## Y4AgHg2In in R-3m
r2SCAN results
a-axis lattice constant: 5.232 Å
lattice parameter c: 25.70 Å
D_calc: 8.008 g/cm³
average distance from each atom to its closest neighbor: 3.148 Å
shortest nearest-neighbor distance: 3.132 Å

## Co3Fe in Pm-3m
LDA results
average DOS within approximately ±0.4 eV of the Fermi level: 1.424 states/eV per atom
spin polarization around the Fermi energy: -15.46 %
maximum atom-resolved spin moment: 2.231 μB

## TiO2 (anatase), (1 1 0) facet, 4.0 Å film
PBE+U results
calculated direct band gap: 2.263 eV
observed: bulk TiO2 (anatase, I41/amd): smallest direct gap 3.98 eV (experiment quoted from earlier work)

## NaS2 in I-42d, (110) surface, 3.4 Å film
PBE results
valence band maximum below the vacuum level: 5.25 eV

## HfSi4C5 in I-4, (100) surface, 14.1 Å film
PBEsol results
valence band maximum below the vacuum level: 5.09 eV

## (0 1 0)-oriented In2GaAsSb2 surface in Imm2, 8.6 Å film
PBEsol results
surface energy: 0.43 J/m^2

## (1 0 0)-oriented TiSi surface in Cmmm, 10.9 Å film
PET-OMAD-S (machine-learned potential) results
surface energy: 1.66 J/m^2

## Mg2ZnIn in Imm2
SCAN results
calculated VBM–CBM gap: 0.00 eV

## (1 0 0)-oriented ordered W0.5Mo0.5InAs surface in C2/m, 14.0 Å film
PBEsol results
surface energy: 0.77 J/m^2

## ordered MgSn0.5Si0.5As2 in C2, neutral vacancy on the tin sublattice, under -3% of biaxial strain in the (110) plane, 32-atom cell
PBEsol results
remark: doubtful: the moment doesn't fit the electron count, so bands are partly filled on this k-mesh
total magnetic moment per cell: 1.462 μB
maximum atom-resolved spin moment: 0.153 μB

## ordered TaW0.5Mo0.5P2 in Amm2, neutral carbon interstitial, 24-atom cell, from the pure elements
PET-MAD-S 1.6 (machine-learned potential) results
formation energy: 3.59 eV

## α-BiB3O6, neutral fluorine interstitial, 30-atom cell
r2SCAN results
remark: doubtful: the moment doesn't fit the electron count, so bands are partly filled on this k-mesh
total magnetic moment per cell: 0.602 μB
maximum atom-resolved spin moment: 0.217 μB

## NbMo2, thin film exposing the (10-10) face, about 12 Å thick ({211} on the underlying cubic axes), with Re for the outermost Mo
PBEsol results
average distance from each atom to its closest neighbor: 2.590 Å
height difference Δz between the highest and lowest atoms: 9.870 Å
substituent–host nearest-neighbor distance in the film: 2.473 Å

## GeSi3O8 in P2/m, B substituting for Si (site 1 of 2), 1 in 12
PBEsol results
ΔE_sub: 5.43 eV

## VN in P6_3/mmc, substitutional oxygen impurity at the nitrogen site, 25% O
r2SCAN results
average DOS within approximately ±0.4 eV of the Fermi level: 0.478 states/eV per atom

## Sn3Ge3N8 in R3, C substituting for N (next to 3 Ge), 1 in 16
LAK results
total magnetic moment per cell: 1 μB
maximum atom-resolved spin moment: 0.432 μB

## (1 0 0)-oriented Cd2ZnS2Se surface in I-4m2, 6.1 Å film
TPSS results
electron affinity χ: 3.82 eV

## (1 1 0)-oriented L10 NiZn surface, 7.5 Å film
r2SCAN results
average distance from each atom to its closest neighbor: 2.450 Å
geometric slab thickness excluding atomic radii: 5.882 Å
shortest nearest-neighbor distance: 2.412 Å

## B33 HfNi in Cmcm, (010) surface, 9.7 Å film
PBEsol results
work function: 3.94 eV

## SrCa2F6 in P-3m1, (10-10) surface, 10.2 Å film
PBEsol results
surface energy: 0.72 J/m^2

## MgSnO2 in P21/m, (010) surface, 5.3 Å film
PBEsol results
electron affinity χ: 3.06 eV

## (0 1 0)-oriented VW3 surface in Cmmm, 8.9 Å film
r2SCAN+SOC results
average DOS within approximately ±0.2 eV of the Fermi level: 0.752 states/eV per atom

## (10-10)-oriented TiSiC2 surface in P6_3mc, 14.0 Å film
PBEsol results
electron affinity χ: 4.37 eV

## (0 1 0)-oriented Pt3Se2Te4 surface in Cm, 4.0 Å film
r2SCAN+SOC results
remark: doubtful: it includes the strain energy of another functional's geometry
surface energy: 0.42 J/m^2

## ordered Hf0.6Ti0.4N in C2/m
PET-MAD-S 1.6 (machine-learned potential) results
compression modulus: 229 GPa

## LuAlTa2O8 in Immm
SevenNet-0 (machine-learned potential) results
Debye temperature derived from elastic moduli: 477.1 K

## lautite (CuAsS)
r2SCAN results
average DOS within approximately ±0.4 eV of the Fermi level: 0.080 states/eV per atom

## ordered Sn0.5Si0.25Ge0.25Se2, 2D sheet
PET-OMAD-S (machine-learned potential) results
enthalpy of mixing from the two-dimensional end members SnGeSe4 and SnSiSe4 of the same structure type: -0.534 meV/atom

## hcp Ag, neutral interstitial silver, 36-atom cell
PBEsol results
remark: doubtful: the k-mesh, or the interpolation on it, may be too coarse
average DOS within approximately ±0.4 eV of the Fermi level: 0.266 states/eV per atom

## WC-type NbN in P-6m2, (11-20) surface, 5.9 Å film
PBEsol results
work function: 4.08 eV
observed: NbN (phase not stated): work function 3.92 eV

## sinoite (Si2N2O), substitutional chlorine impurity at the oxygen site, 1 in 6
SevenNet-l3i5 (machine-learned potential) results
ΔE_sub: 4.20 eV

## IrPt2NiAl4 in Pmm2
PBE results
average DOS within approximately ±0.4 eV of the Fermi level: 0.382 states/eV per atom